Computed values

We ran PBE+D3(BJ) on the (11-20) surface plane of InGa₂P₃ (P3m1, trigonal) (3.9 Å film) (remark: doubtful: it includes the strain energy of another functional's geometry) and found that its surface energy is 0.77 J m⁻². We ran revPBE on Mo₃WO₈ (P-6m2, hexagonal) (remark: doubtful: it includes the strain energy of another functional's geometry) and found that its E_f is -1.86 eV/atom. We ran r2SCAN meta-GGA on the (010) surface of Pt2Mo-type VNi2 (Immm) (8.9 Å film) and found that its WF is 4.54 eV. When a neutral vanadium vacancy in vanadium disilicide (VSi₂) (P3₁12, trigonal) (27-atom cell) is calculated with r2SCAN meta-GGA, the density of states within about 0.4 eV of the Fermi energy is 0.400 states/eV per atom. When the (110) surface of HfTiSi4 (F222) (6.3 Å film) is calculated with SevenNet-l3i5 (machine-learned potential), the surface energy is 2.05 J m⁻². We ran PET-OMAD-S (machine-learned potential) on Bi substituting for Zn in ZnSnAs2 (P-4m2) (1 in 8) and found that its ΔE_sub is 1.77 eV. When the (010) surface plane of ScAl₃N₄ (Cm, monoclinic) (4.8 Å film) is calculated with DFT (PBEsol), the IP is 4.85 eV. We ran PBE+D3(BJ) on TaNbS2Te2 (P-6m2) and found that its lattice parameter a is 3.448 Å and its cell parameter along the c axis is 12.31 Å. We ran WC on Zr₄Co₂FeNiIn₂ (Amm2, orthorhombic) and found that its density of states within about 0.4 eV of the Fermi energy is 0.901 states/eV per atom. When 6R-tantalum(IV) selenide (R3m, rhombohedral) is calculated with PBE+D3(BJ), the density of states within about 0.2 eV of the Fermi energy is 0.598 states/eV per atom. We ran DFT-LDA on Zr₂N₂ClBr (R3m, rhombohedral) and found that its V/N is 17.3 Å³/atom. We ran HSE06@PBE on the (11-20) surface plane of Ba₂PCl (R-3m, rhombohedral) (4.6 Å film) and found that its CBM depth below vacuum is 1.46 eV. When the (001) surface plane of NiAl₅ (P2/m, monoclinic) (19.7 Å film) is calculated with DFT-LDA (remark: doubtful: the cells may differ in a second way, such as a distortion that only some of them made, so their differences needn't come from the stated change), the WF is 4.05 eV. When BiSbI₆ (R3, rhombohedral) is calculated with PBE+D3(BJ), the m_h* (harmonic average over directions) is 1.361 mₑ, the G_H is 6.98 GPa, the polycrystalline Young's modulus (Hill) is 17.50 GPa, the elastic constant C11 is 25.25 GPa and the elastic constant C12 is 7.78 GPa. When a freestanding sheet of Sn₄S₄Te₃Se is calculated with DFT (PBEsol) (remark: doubtful), the WF is 5.52 eV. We ran WC on the (110) surface of Ni3Cu2Al5 (P4/mmm) (4.1 Å film) and found that its WF is 4.53 eV. When substitutional Cd on the Tl site (next to 1 As and 3 P) in TlAlPAs (R3m, rhombohedral) (1 in 8) is calculated with DFT-LDA (remark: doubtful), the net spin magnetization integrated over the cell is 0.000 μB and the largest local magnetic moment (spin contribution) is 0.000 μB. When the (11-20) surface plane of FeNiTe₂ (P-3m1, trigonal) (5.8 Å film) is calculated with DFT (PBE) (remark: doubtful), the density of states within about 0.2 eV of the Fermi energy is 1.163 states/eV per atom. When substitutional C on the N site (site 1 of 3) in Sc₃In₂N₅ (C2/m, monoclinic) (1 in 15) is calculated with r2SCAN meta-GGA, the ΔE_sub is 3.95 eV. We ran DFT (PBE) on N substituting for O (site 5 of 6) in MgZn5O6 (Cm) (8.33% N) (remark: doubtful: the moment doesn't fit the electron count, so bands are partly filled on this k-mesh) and found that its net spin magnetization integrated over the cell is 0.892 μB and its largest local magnetic moment (spin contribution) is 0.287 μB. We ran PBE+D3(BJ) on NbTaO₄ (Cm, monoclinic) and found that its E_f is -2.27 eV/atom. When lead aluminate (PbAl₂O₄) (Ama2, orthorhombic) is calculated with DFT-LDA, the V/N is 13.6 Å³/atom. Measurements on it find a volume of 14.14 Å³/atom (diffraction). When Mn2Fe3 (Immm) is calculated with DFT (PBE) (remark: doubtful), the lattice parameter a is 2.475 Å, the unit cell dimension b is 3.547 Å, the cell parameter along the c axis is 12.51 Å, the density is 8.391 g/cm³, the nearest-neighbor distance averaged over all atoms is 2.475 Å and the minimum interatomic distance is 2.475 Å. We ran r²SCAN+SOC on substitutional Zn on the Al site in W₂AlGaB₂ (C2, monoclinic) (1 in 5) and found that its density of states within about 0.4 eV of the Fermi energy is 0.185 states/eV per atom. We ran PET-OMAD-S (machine-learned potential) on HfTiN (Cmmm, orthorhombic) and found that its lowest optical-branch frequency at the BZ center (negative for an imaginary mode) is 124.2 1/cm. We ran WC on the (110) surface plane of L10 NiFe (P4/mmm, tetragonal) (10.5 Å film) (remark: doubtful) and found that its electron spin polarization in an energy window around E_F is -55.64 %. When a neutral Rh vacancy in rutile rhodium(IV) oxide (24-atom cell) is calculated with DFT (PBEsol), the mean radial displacement of the defect's first coordination shell (positive outward) is 0.074 Å and the max. displacement of host atoms is 0.105 Å. When the (110) surface plane of AgCuIn₆ (C2/m, monoclinic) (11.7 Å film) is calculated with r2SCAN meta-GGA, the calculated electronic band gap is 0.00 eV. When tungsten sulfide selenide (WSeS) (C2/m, monoclinic) is calculated with r2SCAN meta-GGA, the calculated max. energy gap near E_F is 1.125 eV and the calculated E_gap (HOMO-LUMO) is 1.125 eV. Experimentally, WSeS (P3m1) has an optical gap of 1.89 eV (film, 1 layer, 4 K, reflectance contrast and photoluminescence). When the (11-20) surface plane of InGaP₂ (R-3m, rhombohedral) (3.7 Å film) is calculated with SevenNet-0 (machine-learned potential), the surface energy is 0.38 J m⁻². When the (11-20) surface of HfZrCN (R3m) (4.9 Å film) is calculated with DFT (PBE), the density of states within about 0.2 eV of the Fermi energy is 0.411 states/eV per atom. When the (10-10) surface plane of Ga₃Al₃As₂PSb₃ (P31m, trigonal) (12.5 Å film) is calculated with DFT (PBE), the surface energy is 0.42 J m⁻².